DFT results

At the PBE+D3 level, Al2B3N4P (Imm2) (+1.12% shear deformation between [001] and [100]) shows a directionally averaged hole effective mass (harmonic mean) of 0.425 mₑ. At the GFN1-xTB (tight binding) level, In5PAs4 (I-4m2) (+4.5% biaxial (001) strain at constant perpendicular cell length) shows a total energy per atom referenced to zero strain of 36.76 meV/atom and an avg. in-plane stress (+ = tension) of 4.253 GPa. Measurements on Li2CrO4 (R-3) find a volume of 12.68 Å³/atom (diffraction). According to PET-OMAD-S (machine-learned potential), Li2CrO4 (Cmcm) has a volume per atom of 10.6 Å³/atom. At the PBE level, Ga2Al3BAs6 (P3m1) (+0.75% shear deformation between [11-20] and [1-100]) shows a total energy per atom referenced to zero strain of 0.090 meV/atom and a σ_shear of 0.223 GPa. According to r2SCAN, In2Ga2AsSb3 (R3m) has a volume per atom of 30.5 Å³/atom. At the PBEsol level, SrAgPO4 (Cmcm) (on the lattice of CaAgPO4) shows an electron band mass of 0.42 mₑ. At the PBE level, Y2HfGeO7 (Cm) (at 5 GPa) (remark: doubtful) shows a directionally averaged hole effective mass (harmonic mean) of 8.001 mₑ. At the PBEsol level, Pb2HfTiO6 (Pmm2) (+1% uniaxial strain along [010]) shows a volume per atom of 13.4 Å³/atom.